{"formula": "monoclinic RbLiCd3O4", "sg": "Cm", "xc": "evGW0@r2SCAN", "computed energy band gap [eV]": 1.99}
{"formula": "MgAgAs-type TiPtGe", "case": "-3% biaxial strain in the (110) plane", "xc": "HSE06", "computed energy band gap [eV]": 1.47}
{"formula": "orthorhombic MgLuAlO4", "sg": "Imma", "xc": "r2SCAN+D3(BJ)-ATM", "computed energy band gap [eV]": 3.73}
{"formula": "orthorhombic Al2BN2P", "sg": "Imm2", "case": "on the lattice of Ga2BN2P", "xc": "HSE12s", "computed energy band gap [eV]": 1.89}
{"formula": "hexagonal pentacopper silicide", "sg": "P-62m", "xc": "optB88-vdW", "computed energy band gap [eV]": 0.00}
{"formula": "Sr4SeTe3", "sg": "Cmmm", "xc": "WC", "computed energy band gap [eV]": 1.60}
{"formula": "rhombohedral NbRu3Si4", "sg": "R3", "xc": "TM", "computed energy band gap [eV]": 0.00}
{"formula": "Sn3C", "sg": "P63mc", "xc": "HISS", "computed energy band gap [eV]": 0.00}
{"formula": "CdScSe2", "sg": "P4/mmm", "xc": "HSE06", "computed energy band gap [eV]": 0.00}
{"formula": "orthorhombic BaGa2Se4", "sg": "Cccm", "xc": "MVS", "computed energy band gap [eV]": 2.81}
{"formula": "monoclinic V2Pd", "sg": "C2/m", "xc": "HSE06", "computed energy band gap [eV]": 0.00}
{"formula": "trigonal Hf3PtS3Se5", "sg": "P3m1", "case": "+2% biaxial strain in the (0001) plane", "xc": "HISS+SOC", "computed energy band gap [eV]": 1.13}
{"formula": "cubic HfAuCd2", "sg": "F-43m", "xc": "LDA (VWN)", "computed energy band gap [eV]": 0.00}
{"formula": "tetragonal Ba3LaC4", "sg": "I4/mmm", "xc": "HSE06", "computed energy band gap [eV]": 0.00}
{"formula": "rhombohedral Sr4Te3", "sg": "R-3m", "case": "+2% uniaxial strain along [11-20]", "xc": "HSE06", "computed energy band gap [eV]": 0.00}
{"formula": "hexagonal YHBrI", "sg": "P6_3mc", "xc": "LDA", "computed energy band gap [eV]": 2.90}
{"formula": "hexagonal AuCd5", "sg": "P-62m", "case": "on the lattice of AuAg5", "xc": "PBEsol", "computed energy band gap [eV]": 0.00}
{"formula": "orthorhombic Ba2GeSe4", "sg": "Ama2", "xc": "r2SCAN", "computed energy band gap [eV]": 2.26}
{"formula": "cubic strontium gallate", "sg": "Fd-3m", "case": "on the lattice of SrSc2O4", "experimental value": "unstrained SrGa2O4 (phase not stated): optical gap 4.7 eV (optical absorption)", "xc": "HSE06", "computed energy band gap [eV]": 2.98}
{"formula": "monoclinic SnGe2Se6", "sg": "C2/c", "xc": "evGW0@r2SCAN", "computed energy band gap [eV]": 2.47}
{"formula": "rhombohedral Cd4HgSSe4", "sg": "R3m", "case": "-0.8% biaxial strain in the (0001) plane", "xc": "HSE06", "computed energy band gap [eV]": 0.95}
{"formula": "monoclinic CaAuO2", "sg": "C2/m", "case": "on the lattice of SrAuO2", "xc": "PBEsol+D3", "computed energy band gap [eV]": 1.51}
{"formula": "wurtzite CdTe", "sg": "P63mc", "case": "+0.75% biaxial strain in the (11-20) plane", "experimental value": "CdTe (wurtzite, P63mc): band gap 1.53 eV (nanostructure, micro-photoluminescence)", "xc": "MS1", "computed energy band gap [eV]": 0.88}
{"formula": "monoclinic calcium metaniobate", "sg": "C2/m", "xc": "PBEsol", "computed energy band gap [eV]": 3.67}
{"formula": "trigonal GaAl2Sb3", "sg": "P3m1", "case": "at 8 GPa", "xc": "GW (G0W0@PBE)", "computed energy band gap [eV]": 1.27}
{"formula": "orthorhombic Zr2WSi6", "sg": "C222", "case": "on the lattice of Ta2WSi6", "xc": "SCAN+rVV10", "computed energy band gap [eV]": 0.00}
{"formula": "tetragonal CaMgPd6", "sg": "P4/mmm", "xc": "SCAN", "computed energy band gap [eV]": 0.00}
{"formula": "Cs2ZnTiTe4", "sg": "I-42m", "xc": "GW (G0W0@PBE)", "computed energy band gap [eV]": 2.72}
{"formula": "monoclinic Al2Se2S", "sg": "Cm", "xc": "evGW0@r2SCAN", "computed energy band gap [eV]": 3.49}
{"formula": "tetragonal SrRuIrSi2", "sg": "I-4m2", "xc": "HSE06", "computed energy band gap [eV]": 0.00}
{"formula": "rhombohedral InAl3Sb2As2", "sg": "R3m", "case": "on the lattice of InGa3Sb2As2", "xc": "HSEsol", "computed energy band gap [eV]": 0.99}
{"formula": "Fr2PdH6", "sg": "Fm-3m", "xc": "HSE06", "computed energy band gap [eV]": 4.40}